* Ba2ZnGe3 (P6/mmm): r2SCAN+rVV10 cell volume per atom 26.9 Å3/atom
* CuOsF6 (R-3): r²SCAN cell volume per atom 12.7 Å3/atom
* Na2PdAs2 (Cmcm): r2SCAN+rVV10 cell volume per atom 22.3 Å3/atom
* CsTl4Cl5 (Cmmm): PBE cell volume per atom 34.3 Å3/atom
* CdTiO3 (cadmium metatitanate) (Pna21): r²SCAN cell volume per atom 11.0 Å3/atom; vs measured: volume = 11.03 Å³/atom (diffraction)
* Cs2NiSb2 (Immm): r²SCAN cell volume per atom 38.6 Å3/atom
* KTi2F7 (P4/m): r2SCAN+U cell volume per atom 15.7 Å3/atom
* B20 manganese monogermanide: PBE cell volume per atom 13.5 Å3/atom
* LiBeSb (F-43m): HSE06 cell volume per atom 16.7 Å3/atom; vs measured: LiBeSb (P63mc): volume = 16.78 Å³/atom (diffraction)
* K3InBr4 (Pm-3m): r2SCAN+rVV10 cell volume per atom 34.9 Å3/atom
* quadruple perovskite NaCu3Ru4O12: r²SCAN cell volume per atom 10.1 Å3/atom; vs measured: volume = 10.16 Å³/atom (diffraction)
* Hg2MnBr6 (P-31m): r2SCAN+rVV10 cell volume per atom 28.5 Å3/atom